DFT results

BaSrHfTiO$_{6}$ in Cm, #8, +2% [001] uniaxial strain; PBE0; theoretical band gap 4.69 eV
ordered Ga$_{0.5}$Al$_{0.5}$N in P3m1, #156, uniaxially strained by -2.25% along [0001], zero transverse strain; GGA-PBE; theoretical band gap 2.90 eV
CuBiO$_{2}$ in Immm, #71, -0.75% (010) biaxial strain; HSE; theoretical band gap 1.65 eV
HfWO5 in Pmn21; PW91; theoretical band gap 0.80 eV
Fe2Cu2InAl in P-6m2, at 5 GPa; GGA-PBE; theoretical band gap 0.00 eV
K$_{2}$TaNbO$_{6}$ in R3m, #160; PBE0@PBE; theoretical band gap 4.76 eV [experiment: KTa0.5Nb0.5O3 (alloy): band gap 3.6 eV]
CdI2-type TiTe$_{2}$, pressure: 2 GPa; PBE+D3(BJ); theoretical band gap 0.00 eV [experiment: TiTe2 (P-3m1) at ambient pressure: band gap 0 eV (metallic, no gap)]
Sn$_{2}$GeTe$_{3}$ in P-3m1, #164, strained +5.4% in shear between [1-100] and [11-20]; rSCAN; theoretical band gap 0.00 eV